First-principles data

Hf3MoS4Te2Se2 in Cm was studied in DFT-r2SCAN, where its computed band gap equals 0.00 eV. Nb replacing W in HfWO5 in Cc (1 out of 4) was studied in DFT-r2SCAN, where its cell length a equals 12.99 Å, its unit-cell edge length b equals 4.907 Å, its unit-cell edge length c equals 5.610 Å, its mean distance between the dopant and its 6 nearest neighbours equals 2.024 Å and its relative variation of the volume per atom equals 0.187 %. Within DFT-HSE06, ScBiGa4Al2N8 in Pm is found to have a mean separation ⟨d⟩ between bismuth and its 4 closest neighbors of 2.283 Å and a mean separation ⟨d⟩ between scandium and its 4 closest neighbors of 2.099 Å. Within DFT-PBEsol, a (10-10) surface slab of MgZn2O3 (thickness ≈ 10 Å, indexed as {211} in the underlying cubic cell, Cd substituted for the outermost Zn) is found to have a WF of 5.34 eV. Cd replacing Ga (site 2 of 3) in Ca2PtPd3Ga4 in C222 (1 out of 12) was studied in DFT (LDA) (remark: doubtful: it includes the strain energy of another functional's geometry), where its substitutional energy equals 0.63 eV. CdZnO2 in Cm was studied in DFT-r2SCAN, where its computed widest band gap in the vicinity of the Fermi level equals 0.374 eV and its computed E_LUMO − E_HOMO equals 0.374 eV. Within DFT-HSE06, α-Cu3V2O8 in P-1 is found to have a volume of 12.7 A^3/atom. Experiment gives it a volume of 11.98 Å³/atom (diffraction). A neutral Pt interstitial in TiSnPtS6 in Cm (27-atom cell) was studied in rVV10, where its computed E_LUMO − E_HOMO equals 0.000 eV. Within DFT-r2SCAN, a LaPtBN(100) slab in P4/nmm (9.5 Å thick film) is found to have a mean NN distance of 1.891 Å, a z_max − z_min of the slab's atomic positions of 7.993 Å and a shortest interatomic distance of 1.398 Å. Within DFT-PBEsol, Ba2SiGe3 in Imm2 is found to have a mean separation ⟨d⟩ between germanium and its 3 closest neighbors of 2.558 Å. Within DFT-PBEsol, a Cd2ZnSe3(110) slab in Cmc2_1 (8.2 Å thick film) is found to have a specific surface energy of 0.31 J m⁻². Within DFT-PBEsol, Ru2Ni3CuAl6 in P4mm is found to have a DOS within ~0.4 eV of EF of 0.428 states/eV per atom. Within MACE-MPA-0 (machine-learned potential), Ag3CuAl3 in I4mm (remark: doubtful: it relaxed to a cell whose proportions differ from the given one's by over 8%) is found to have a formation enthalpy of -0.05 eV/atom. Within DSH, CaBi2O4 in C2/m is found to have a computed band gap of 3.54 eV. Within mBEEF, TaCu2Co3Al3 in Amm2 (remark: doubtful: it includes the strain energy of another functional's geometry) is found to have a formation enthalpy of -0.22 eV/atom. Within MACE-MPA-0 (machine-learned potential), the (11-20) surface of ZrAuCu in P-6m2 (6.7 Å film) is found to have a specific surface energy of 1.55 J m⁻². As substituting for N (site 4 of 4) in Ga3AlN4 in R3m (1 in 16) was studied in DFT-r2SCAN, where its substitutional energy equals 4.73 eV. Within DFT-PBEsol, TiWCo4Ni2 in Pmm2 is found to have a magnetic moment per atom of 0.16 μB per atom. A neutral S antisite on the Rh site in RhBiS2 in R-3m (relative to the pure elements, supercell of 28 atoms) was studied in DFT-r2SCAN, where its formation enthalpy equals 3.46 eV. Within GAM, Mg replacing Pt in L12-ordered Fe3Pt (1 out of 8) (remark: doubtful: it includes the strain energy of another functional's geometry) is found to have a substitutional energy of 1.58 eV. a Sc3Te4(110) slab in C2/m (3.9 Å thick film) was studied in DFT-PBEsol, where its DOS within ~0.2 eV of EF equals 0.965 states/eV per atom. Within DFT-PBEsol, N replacing O (site 3 of 6) in CsAuI4O12 in C2 (doped with 8.33% nitrogen) is found to have a total spin moment ms of the cell of 1 μ_B and a largest on-site spin moment of 0.619 μ_B. BaAg4As2 in P4_2/mnm was studied in DFT-r2SCAN, where its cell length a equals 8.307 Å and its unit-cell edge length c equals 4.370 Å. Within r2SCAN+rVV10, Ir substituting for S in GaS in R-3m (1 in 14) is found to have a cell length a of 3.617 Å, a unit-cell edge length c of 21.92 Å, a mean distance between the dopant and its 3 nearest neighbours of 2.375 Å and a relative variation of the volume per atom of -4.244 %. Within DFT-r2SCAN, a neutral Ag monovacancy in Sc2AgAl2 in P4/mbm (30 atoms per supercell) is found to have a DOS within ~0.4 eV of EF of 0.658 states/eV per atom. Within DFT-PBEsol, Zn substituting for In (6-fold site) in In3Bi3S8 in R-3m (1 in 6) is found to have a DOS within ~0.4 eV of EF of 0.206 states/eV per atom. In substituting for Ge (next to 1 Ge, 4 Si, 1 V and 4 W) in VW2Ge3Si3 in I4mm (1 in 12) was studied in DFT-HSE06, where its substitutional energy equals 1.65 eV. Within HISS, a Co2Pt4Ni3(001) slab in C2/m (12.8 Å thick film) is found to have a computed band gap of 0.00 eV. A two-dimensional (2D) nanosheet of BiSeBr in P3m1 (1-layer) was studied in HSE06+D3, where its cleavage energy equals 0.18 J m⁻². The (10-10) surface of Hf6CuTe2 in P-62m (19.5 Å film) was studied in DFT-PBEsol, where its specific surface energy equals 1.46 J m⁻². Within r2SCAN+D4, AsSeCl in P6_3mc is found to have a formation enthalpy of -0.43 eV/atom. Within DFT-HSE06, SrAuZn2Ga in I4mm is found to have a DOS within ~0.4 eV of EF of 0.399 states/eV per atom.